Simulation summary

ordered W<sub>0.5</sub>Mo<sub>0.5</sub>RuCo<sub>2</sub> in Amm2, #38, (001)-plane biaxial strain: +1%
functional: DFT (PBEsol)
average volume per atom: 12.2 Å³/atom

Al<sub>2</sub>ScGa<sub>3</sub>N<sub>6</sub> in P31m, #157
functional: DFT-LDA
average volume per atom: 11.1 Å³/atom

monoclinic TiO in C2/m, -2% biaxial strain in the (001) plane
functional: DFT (PBE)
average volume per atom: 10.6 Å³/atom
experimental value: unstrained TiO (C2/m): volume 10.80 Å³/atom (diffraction)

PtAgCuAl in Pmmm
functional: DFT (PBEsol)
average volume per atom: 14.2 Å³/atom